At the DFT-PBE level, an AgBiSCl2(1 0 0) slab (Cmcm, no. 63) (4.0 Å film) shows an E_vac − E_VBM of 6.52 eV.
At the DFT-PBE level, an intermetallic AuSn2(1 0 0) slab (Pbca, no. 61) (7.1 Å film) shows a work function Φ of 4.03 eV.
At the DFT (r2SCAN) level, indium phosphide (InP) shows a volume per atom of 25.7 Å3/atom. In the lab, it shows a volume of 25.27 Å³/atom (diffraction).
At the PBE+D3 level, an alpha-quartz-type beryllium fluoride(0001) slab (10.6 Å film) (remark: doubtful: it includes the strain energy of another functional's geometry) shows an E_surf of 0.94 J/m2.
According to HSE03, ilmenite nickel titanate has a maximum atom-resolved spin moment of 1.705 μB. In experiments on it, the ordered moment is 2.25 μB (powder, for Ni, neutron diffraction).
At the rev-vdW-DF2 level, scandium indium aluminum nitride (ScInAlN3) (P3m1, no. 156) shows a calculated E_g (direct) of 2.246 eV.
At the PET-OMAD-S (machine-learned potential) level, Sn2S3Se (R-3m, no. 166) shows a volume per atom of 23.7 Å3/atom.
At the PET-MAD-S 1.6 (machine-learned potential) level, the neutral point defect Vac_{Al} (site 3 of 5) in intermetallic NbMoAl10 (P312, no. 149) (36-atom cell, from the pure elements) shows an E_f of 1.93 eV.
According to DFT-PBE, a neutral Se vacancy (site 3 of 3) in HfSnSSe3 (P3m1) (24-atom cell, from the pure elements) (remark: doubtful: it includes the strain energy of another functional's geometry) has an E_f of 3.45 eV.
According to DFT-PBE, the neutral point defect Si_{i} in scandium niobium silicide (ScNbSi2) (Pmc21, no. 26) (32-atom cell, from the pure elements) has an E_f of 3.72 eV.
At the DFT-PBEsol level, intermetallic PtFeCo5Ni (Immm, no. 71) shows a near-Fermi-level density of states (DOS, window half-width ≈ 0.4 eV) of 1.098 states/eV per atom, a spin polarization P close to the Fermi level of -55.88 %, a maximum atom-resolved spin moment of 2.753 μB and an energy of mixing ΔE_mix (reference states: PtFeNi6 and PtFeCo6, both in space group Fm-3m) of -1.681 meV/atom.
According to DFT-PBE, the neutral point defect Vac_{Ga} (site 1 of 2) in defect chalcopyrite zinc gallium telluride (I-4, no. 82) (35-atom cell) has an average outward displacement of the defect's nearest neighbors of -0.196 angstrom and a greatest distance moved by any host atom of 0.216 angstrom.
At the PBE+D3(BJ) level, 1T-PtSe2 (P-3m1) (under -2% of biaxial strain in the (0001) plane) shows a near-Fermi-level density of states (DOS, window half-width ≈ 0.4 eV) of 0.260 states/eV per atom.
At the DFT-PBE level, the neutral point defect N_{i} in GeSi5N8 (Pm, no. 6) (28-atom cell) (remark: doubtful) shows a maximum atom-resolved spin moment of 0.293 μB.
According to hybrid DFT (HSE06), manganese titanium phosphide (MnTiP2) (P-3m1, no. 164) has a maximum atom-resolved spin moment of 3.444 μB.
At the HSE06@PBE level, BeGeAs2 (I-42d) shows a calculated E_gap of 1.17 eV.
According to rev-vdW-DF2, a sheet of PbSe (Cmcm) (2 layers) has an average nearest-neighbour interatomic distance of 2.831 angstrom, a distance between the outermost atomic planes of 8.845 angstrom and a mean interlayer distance of 5.995 angstrom.
At the DFT-PBE level, the neutral point defect Vac_{As} in magnesium copper arsenide (MgCuAs) (P4/nmm, no. 129) (24-atom cell, from the pure elements) shows an E_f of 1.87 eV.
At the PBE+D3(BJ) level, BAl2As2Sb (Imm2) (remark: doubtful: it includes the strain energy of another functional's geometry) shows an enthalpy of formation of -0.08 eV per atom.
According to hybrid DFT (HSE06), a thin (110)-oriented layer of aluminum nitride (AlN) (about 11 Å thick) has an E_vac − E_VBM of 6.46 eV.
At the rev-vdW-DF2 level, niobium nitride (Nb4N5) (I4/m, no. 87) shows a near-Fermi-level density of states (DOS, window half-width ≈ 0.2 eV) of 0.219 states/eV per atom.
According to PBE+D4, a neutral Na interstitial in NaCuO2 (Cmcm) (32-atom cell, from the pure elements) (remark: doubtful: it includes the strain energy of another functional's geometry) has an E_f of -1.07 eV.
According to DFT-PBE, the (001) surface of NiSi (Pmmn) (9.4 Å film) has a near-Fermi-level density of states (DOS, window half-width ≈ 0.2 eV) of 0.303 states/eV per atom.
At the DFT (r2SCAN) level, the point defect S_{P} (site 1 of 3) in GaAl5P3As3 (P3m1, no. 156) (1 in 9) (remark: doubtful) shows a net spin magnetic moment per cell of 0.499 μB and a maximum atom-resolved spin moment of 0.016 μB.